Simulation summary

We ran PET-OMat-S (machine-learned potential) on Na3PS4 (Pmn21) and found that its mean atomic volume is 26 A^3/atom. Measurements on Na3PS4 (P-421c) find a volume of 21.44 Å³/atom (300 K, diffraction). When PbSnTe2 (#123) is calculated with DFT-HSE06, the energy relative to the ordered Pmm2 structure is 2.544 meV atom⁻¹. We ran DFT-HSE06 on KAg2AuS2 (#15) and found that its calculated minimum direct band gap is 2.438 eV. We ran SevenNet-0+D3(BJ) (machine-learned potential) on NaAlS2 (#164) and found that its C44 is 27.46 GPa, its VRH Poisson's ratio is 0.264, its polycrystalline P-wave velocity is 6.477 km s⁻¹, its S-wave velocity of the polycrystalline material is 3.670 km s⁻¹ and its ΘD (elastic) is 469.0 K. When PtSeO4 (#63) is calculated with optPBE-vdW, the mean atomic volume is 12 A^3/atom. When Zn4GeTeSe4 (#87) is calculated with N12, the calculated energy band gap is 0.0 eV. We ran Stillinger-Weber (force field) on Zn2SeTe (R3m) (R3m order with 12% unlike pairs) and found that its mean atomic volume is 26 A^3/atom. When C6H16Al2Cl4N2 (#2) (at 1.5 gigapascals) is calculated with rev-vdW-DF2, the electron effective mass is 0.93 mₑ. When La2PdAs2 (P63/mmc) (+3% biaxial strain in the (0001) plane, other dimensions held) is calculated with DFT-HSE06, the calculated energy band gap is 0.0 eV. We ran SevenNet-0+D3(BJ) (machine-learned potential) on Al5AsSb4 (#82) and found that its formation energy per atom is -0.2 eV atom⁻¹. We ran DFT-r2SCAN on In3Al2Sb3As2 (Cm) and found that its formation energy per atom is -0.3 eV atom⁻¹. We ran PBEsol+DMFT on fluorite-type iron disilicide (under biaxial strain of +0.5% in the (111) plane) and found that its largest persistent d-electron local moment in the paramagnet is 0.299 Bohr magnetons, its largest instantaneous d-electron local moment is 1.604 Bohr magnetons and its quasiparticle mass enhancement is 1.343. We ran DFT-PBEsol on Cr3Zn (#65) (in the Cr3Cu lattice) and found that its calculated energy band gap is 0.0 eV. When ScPt2Zn (#123) is calculated with vdW-DF-cx, the mean atomic volume is 16 A^3/atom. We ran r²SCAN+rVV10 on Zr3Au (#123) and found that its DOS within ~0.2 eV of EF is 0.733 states/eV per atom and its Fermi velocity averaged over the Fermi surface is 2.940 10⁵ m/s. When CuAlF4 (#215) is calculated with SevenNet-l3i5 (machine-learned potential), the mean atomic volume is 14 A^3/atom.